Computed values

r²SCAN gives Eu₃H [P6₃/mcm, hexagonal] a mass density of 6.33 g/cm^3, an E_hull (compound itself excluded from the hull) of -8 meV per atom, a cohesive energy of the solid of 2.53 eV atom⁻¹ and a total density of states (TDOS) at EF of 0.64 per eV per atom.

r2SCAN+rVV10 predicts that AsGeSe [P222₁, orthorhombic] has a B0 of 25 GPa.

r²SCAN predicts that In₄MgNi (112) [Cmcm, orthorhombic] (ISPIN = 1) has a work function of 4.05 eV.

r²SCAN predicts that InZn₂Zr₂ (310) [P4/mbm, tetragonal] has a work function of 4.02 eV.

HSE predicts that HgMgS₂ [P-4m2, tetragonal] has a calculated smallest direct band-gap energy Eg,dir of 2.08 eV and a calculated Eg (with SOC) of 2.07 eV.

learned potential, on a structure that it relaxed and DFT didn't gives Mn₃Pt₅ (221) [Cmmm, orthorhombic] (slab: large) a MLIP adsorption energy of C (MLIP-relaxed structure, no DFT relaxation) of 2.05 eV, a ML-potential ΔE_ads(CO) on the ML-relaxed, not DFT-relaxed, structure of -1.56 eV and a MLIP adsorption energy of C relative to that of CO (MLIP-relaxed structure, no DFT relaxation) of 3.61 eV.

HSE predicts that In₂STe₂ [Imm2, orthorhombic] has a calculated band gap of 1.87 eV.

r²SCAN gives HfTiW₄ (331) [F-43m, cubic] a surface energy of 3.35 J m⁻².

r2SCAN+rVV10 gives the F interstitial (Fᵢ) in AsBiHg [P3m1, trigonal] (remark: with the framework broken) a F–host binding energy for a single guest atom of 2.47 eV.

r²SCAN predicts that GaYZr [P6₃/mmc, hexagonal] has a shear modulus of 37 GPa and a Young's modulus (Y) of 96 GPa.

r²SCAN predicts that NiPdP [P-62m] has a volume of 12.5 Å^3/atom.

r²SCAN predicts that CoVZr [Amm2, orthorhombic] has a mass density of 7.43 g/cm^3, an E_hull (compound itself excluded from the hull) of 61 meV per atom, a cohesive energy of the solid of 5.18 eV atom⁻¹ and a total density of states (TDOS) at EF of 0.79 per eV per atom.

HSE gives Ca₄N₄Zr [P-1, triclinic] a calculated band gap of 2.16 eV.

GGA-PBEsol gives the (10-11) surface of DyPt2In [P63/mmc] a work function of 3.43 eV.

G₀W₀@r2SCAN predicts that AgC₄N₃ (silver tricyanomethanide) [Ima2, orthorhombic] has a calculated Eg^G₀W₀ of 5.84 eV.

r2SCAN+rVV10 gives NbSe₄Tl₃ [I-43m, cubic] a volume of 30.3 Å^3/atom.

r²SCAN predicts that BeHf₆N₄ [C2/m, monoclinic] has a B0 of 207 GPa.

r²SCAN predicts that HfN₅Ti₅ (20-1) [C2/m, monoclinic] has a surface energy of 1.71 J m⁻².

r²SCAN predicts that Al₃Pd₅ (101) [I4/mmm, tetragonal] has a work function of 4.61 eV.

HSE predicts that F₄Nb₇O₂₈PTa₄ [Cmm2, orthorhombic] has a heat of formation of -2.75 eV atom⁻¹.

r²SCAN predicts that Sc₆Se₅Te [C2/m, monoclinic] has a shear modulus of 40 GPa and a Young's modulus (Y) of 104 GPa.

When CuGaS0.5Se1.5 (alloy, I-42d) is measured, the band gap is 1.87 eV (experimental value quoted from Samanta). an optimally tuned hybrid with spin-orbit coupling predicts that Cu2Ga2Se3S [C2] has a calculated band gap of 1.67 eV.

r²SCAN predicts that BeS₄Zn₃ [R3m, rhombohedral] has a shear modulus of 40 GPa and a Young's modulus (Y) of 102 GPa.

a Pourbaix diagram (r2SCAN, with tabulated energies of ions and oxides) gives NiAs-type PtSn [P63/mmc] (pH: 1) a Pourbaix decomposition energy at pH 1 and 0.8 V of 1.21 eV atom⁻¹, a fraction of non-O, non-H atoms dissolved or released as gas at pH 1 and 0.8 V of 0.00 % and a PBR based on oxygen-containing solid products (pH 1, 0.8 V) of 0.9.